According to MS2, ordered Sn₀.₅Ge₀.₅O₂ in Pmn2₁, No. 31 has a computed E_gap of 1.0 eV.
According to SevenNet-0 (machine-learned potential), ZrTaN2 in P-6m2 has a C11 of 233.8 GPa, a C12 of 241.2 GPa, a C13 of 165.6 GPa, a C33 of 566.7 GPa and a C44 of 52.55 GPa.
At the DFT-LDA level, ordered CdSe₀.₂Te₀.₈ in I4/mmm, No. 139 (pressure: 2 GPa) shows a cell volume per atom of 25 Å3/atom.
At the PET-OMat-S (machine-learned potential) level, Ti5RuAl10 in P4mm shows a cell volume per atom of 16 Å3/atom.
According to GGA-PBE, sphalerite (ZnS) (ε_biax = +2% in the (111) plane, all other strains zero) has a mean NN distance of 2.376 Å, a shortest S nearest-neighbour distance of 2.376 Å and a maximum first-shell bond length around sulfur of 2.394 Å.
At the GGA-PBEsol level, SnBaCs₂I₆ in P4/m, No. 83 shows a formation energy from the elements of -1.5 eV per atom.
According to DFT-LDA, IrMn in P4/mmm (+3% uniaxial strain along [110]) (remark: doubtful) has a maximum local spin moment of 0.822 μB and an elastic strain energy of 13.36 meV per atom.
When Bi (R-3m) is measured, the volume is 35.38 Å³/atom (diffraction). At the PET-MAD-S 1.6 (machine-learned potential) level, simple cubic Bi in Pm-3m shows a cell volume per atom of 34 Å3/atom.
At the GGA-PBEsol level, YCs₃Br₆ in Fm3̄m, No. 225 (remark: doubtful) shows an orientationally averaged effective hole mass (harmonic average) of 2.452 m_e.
At the PBE+D3(BJ) level, PtSSe in C2/m, No. 12 (biaxially strained by -1.6% in the (001) plane) shows an elastic strain energy of 6.254 meV per atom and an avg. in-plane stress (+ = tension) of -3.490 GPa.
At the PET-MAD-S 1.6 (machine-learned potential) level, AlB₃N₄ in Pmm2, No. 25 (remark: doubtful: it includes the strain energy of another functional's geometry) shows a formation energy from the elements of -1.0 eV per atom.
According to WC, CaSrZr2O6 in Cmmm has an effective mass of electrons of 0.52 m_e.
At the MEAM (force field) level, rock-salt TiN in Fm3̄m, No. 225 (+1% [001] uniaxial strain) shows a minimum optical phonon frequency ω_min at the Γ point (imaginary modes negative) of 422.9 cm-1.
When NbP (I41md) at ambient pressure is measured, the band gap is 0 eV (a metal, no gap). At the r²SCAN level, NbP in I4₁md, No. 109 (pressure: 6 GPa) shows a computed E_gap of 0.0 eV.
According to CHGNet 0.3.0 (machine-learned potential), TiBaO₃ in Pm, No. 6 (biaxially strained by +1% in the (001) plane) has an elastic strain energy of 2.083 meV per atom and an avg. in-plane stress (+ = tension) of 0.732 GPa.
At the revTPSS level, PbSiGe₂ in P1, No. 1 (P1 ordering, 58% unlike pairs) shows a computed E_gap of 0.0 eV.
At the GGA-PBEsol level, PtGeO₂ in R3̄m, No. 166 shows a basal-plane ρλ of 10.70 10⁻¹⁶ Ω m².
At the GGA-PBEsol level, PbSrTi2O6 in P4/mmm (on the lattice of PbCaTi2O6) shows an orientationally averaged effective hole mass (harmonic average) of 0.477 m_e.
When Ni (Fm-3m) is measured, the volume is 10.94 Å³/atom (diffraction). At the revPBE level, Ni in Fm-3m shows a cell volume per atom of 11 Å3/atom.
Experiment gives unstrained InP (zinc blende (B3), F-43m) a highest zone-centre phonon of 306.9 cm⁻¹ (confocal micro-Raman). At the GGA-PBEsol level, cubic InP in F4̄3m, No. 216 (biaxially strained by -2% in the (001) plane) (remark: without LO-TO splitting) shows an ω_max(Γ) of 310 cm-1.
According to GGA-PBEsol, a sheet of SnSe₂ has a mean NN distance of 2.710 Å, a distance between the outermost atomic planes of 3.180 Å, a lattice parameter along the a axis of 3.801 Å and a mean distance d_avg of the 6 nearest atoms from the Sn site of 2.710 Å.
At the DFT-LDA level, PtS₂ in P3̄m1, No. 164 (+0.8% [11̄00] uniaxial strain) shows an elastic strain energy of 0.573 meV per atom and a uniaxial normal stress (compression negative) of 1.440 GPa.
At the GGA-PBE level, SnSi5C4Ge2 in P3m1 (+1.5% biaxial strain in the (10-10) plane) shows a lattice parameter c of 17.63 Å, a crystal density of 4.181 g/cc, a mean NN distance of 2.005 Å, a shortest C nearest-neighbour distance of 1.882 Å, a maximum first-shell bond length around carbon of 2.075 Å and an out-of-plane strain normal to (101̄0) of -0.819 %.
In experiments on unstrained GaAs (F-43m), the band gap is 1.4 eV (300 K). According to HSE06@PBE, zinc-blende GaAs in F4̄3m, No. 216 (ε_biax = +2% in the (110) plane, all other strains zero) has a computed minimum direct band gap of 0.808 eV.